{"compound": "TiNbC2", "space_group": "R-3m", "method": "r²SCAN", "shear modulus [GPa]": 210, "Young's modulus [GPa]": 507}
{"compound": "orthorhombic Ba2MgAsP", "space_group": "Cmc21", "method": "r²SCAN", "shear modulus [GPa]": 24, "Young's modulus [GPa]": 60}
{"compound": "Ta4GaSi", "space_group": "P4/mcc", "method": "r²SCAN", "shear modulus [GPa]": 127, "Young's modulus [GPa]": 318}
{"compound": "TaNbC2", "space_group": "R-3m", "method": "r²SCAN", "shear modulus [GPa]": 224, "Young's modulus [GPa]": 546}
{"compound": "monoclinic SrPdPtBi2", "space_group": "P21/m", "method": "r2SCAN+rVV10", "shear modulus [GPa]": 17, "Young's modulus [GPa]": 48}
{"compound": "Y4CoSe3", "space_group": "P2/c", "method": "r²SCAN", "shear modulus [GPa]": 43, "Young's modulus [GPa]": 106}
{"compound": "thortveitite (Sc2Si2O7)", "space_group": "C2/m", "method": "r²SCAN", "shear modulus [GPa]": 78, "Young's modulus [GPa]": 204, "lab value": "Young's modulus = 229 GPa (beta (type C), ceramic, 300 K, nanoindentation)"}
{"compound": "tetragonal ScCu2", "space_group": "I4/mmm", "method": "r²SCAN", "shear modulus [GPa]": 46, "Young's modulus [GPa]": 122}
{"compound": "orthorhombic SrGeSe2", "space_group": "Pnma", "method": "r2SCAN+rVV10", "shear modulus [GPa]": 14, "Young's modulus [GPa]": 36}
{"compound": "orthorhombic Y3Rh2Si3", "space_group": "Cmcm", "method": "r²SCAN", "shear modulus [GPa]": 69, "Young's modulus [GPa]": 172}
{"compound": "orthorhombic MgNi2O3", "space_group": "Immm", "method": "r2SCAN+rVV10", "shear modulus [GPa]": 116, "Young's modulus [GPa]": 292}
{"compound": "Y2Zn2Te", "space_group": "P-6m2", "method": "r²SCAN", "shear modulus [GPa]": 37, "Young's modulus [GPa]": 95}